DFT results

r2SCAN run on Ag16Cd7MoSi8O32 (#1) finished: shear modulus of elasticity = 13 GPa, E-modulus = 38 GPa
PBEsol run on UMoC2 (#62), (112) surface plane finished: E_vac − E_F = 4.03 eV
r²SCANh run on Bi2Mg4O9 (#165) finished: cell volume per atom = 11.3 A^3/atom
r²SCAN+rVV10 run on Ta3SiTe6 (#62) finished: energy of exfoliation = 23.17 meV Å⁻²
r²SCAN+rVV10 run on CdSb2S4 (C2/m), neutral Sb vacancy, Sb-rich finished: formation energy E_f = 2.55 eV
r2SCAN run on Ca4ReN4 (P-1) finished: cell volume per atom = 15.3 A^3/atom
r2SCAN run on La2ZnNiO6 (#148), (11-20) surface plane, no spin finished: surface energy per unit area = 1.29 J/m²
r²SCAN+U+rVV10 run on Cu2VO3(AsO4) (Cm), (110) surface (remark: may be polar) finished: surface energy per unit area = 0.71 J/m²
r2SCAN run on Fe7Ni3 (#123), (105) surface plane finished: E_vac − E_F = 4.88 eV
HSE06+D3 run on TlInS2-III finished: calculated min. direct gap = 1.99 eV, calculated band gap in the presence of spin-orbit coupling = 0.63 eV, calculated density = 6.93 g/cm³, energy relative to competing phases = -28 meV atom⁻¹ [observed: TlInS2 (C2/c): band gap 2.2 eV (indirect); TlInS2 (monoclinic layered, C2/c): smallest direct gap 2.28 eV (300 K, optical measurements)]
r2SCAN run on Sr7PbTa32O88 (#149) finished: calculated density = 7.92 g/cm³, energy relative to competing phases = -1 meV atom⁻¹, E_coh = 7.25 eV/atom
HSE06 run on Na5GaGe2 (#11) finished: calculated bandgap energy = 0.40 eV
r2SCAN run on Fe5Ga3 (#65) finished: maximum on-site magnetic moment = 2.78 μB, μ_0M_s = 1.50 T, magnitude of the spin polarisation P at the Fermi energy = 12 %, energetic preference for ferromagnetism over the lowest-lying alternative ordering = 74 meV per magnetic atom
r2SCAN run on Lu7Bi8ZrO32 (I222), (100) surface finished: E_vac − E_F = 5.31 eV
HSE06 run on Y2Se5O13 (#2) finished: calculated bandgap energy = 4.46 eV
r²SCAN+rVV10 run on AuSb (#225) finished: shear modulus of elasticity = 25 GPa, E-modulus = 68 GPa
r2SCAN run on TiNb4Mo3 (#229), (211) surface plane finished: surface energy per unit area = 2.76 J/m²
r²SCAN+rVV10 run on SrAlGeH (#156) finished: calculated density = 4.07 g/cm³, energy relative to competing phases = -63 meV atom⁻¹, E_coh = 3.65 eV/atom
r²SCAN+rVV10 run on Cu3AuGa4Te8 (#1) finished: equilibrium crystal shape (ECS) elongation = 1.13, equilibrium crystal shape (ECS) flatness = 1.05, Wulff area ratio A_{hkl}/A_total for the dominant form = 15 %, particle sphericity from the Wulff construction = 0.923
r2SCAN run on Er2CuGa (#123) finished: cell volume per atom = 20.8 A^3/atom
r2SCAN run on Ca2Ni3Si2 (#51), (102) surface plane, no spin finished: surface energy per unit area = 1.35 J/m²
r2SCAN run on Ruddlesden-Popper SrLa2Al2O7, (001) surface plane finished: surface energy per unit area = 0.98 J/m²
HSE06+D3 run on Ga2GeSe (I-42d) finished: calculated min. direct gap = 1.38 eV, calculated band gap in the presence of spin-orbit coupling = 1.27 eV, calculated density = 5.24 g/cm³, energy relative to competing phases = 10 meV atom⁻¹
DD-RSH-CAM with spin-orbit coupling run on LaHf2F11 (#72) finished: calculated difference between the lowest direct and fundamental band gaps (E_dir − E_g) in DD-RSH-CAM = 0.08 eV
HSE06+D3 run on AgGaSeS (#9) finished: magnetic moment = 0.00 μB/atom
r2SCAN run on LaBiO3 (R3c) finished: calculated density = 7.68 g/cm³, energy relative to competing phases = 83 meV atom⁻¹, E_coh = 5.40 eV/atom
r2SCAN run on Zr3Nb2Ga3 (#193) finished: calculated density = 7.35 g/cm³, energy relative to competing phases = -9 meV atom⁻¹, E_coh = 5.38 eV/atom, electronic DOS g(E_F) = 0.45 per eV per atom
r²SCAN+U run on diopside (CaMgSi2O6) (C2/c), neutral O vacancy finished: net moment change per monovacancy (ΔM_vac) = 0.00 μB
r2SCAN run on NaBiTe2 (I41/amd) finished: cell volume per atom = 32.5 A^3/atom
optB86b-vdW run on LiCuAl2Te4 (#82) finished: cell volume per atom = 28.6 A^3/atom
r²SCAN+rVV10 run on Gd2PI2 (P-3m1) finished: incompressibility = 31 GPa
r²SCAN (on a learned potential's structures, which DFT didn't relax again where its forces were small, with any size correction from that potential's own relaxations) run on GeSi2O6 (#15) (remark: here with no correction for the supercell's size) finished: interstitial Cu migration barrier along the lowest-energy path = 0.425 eV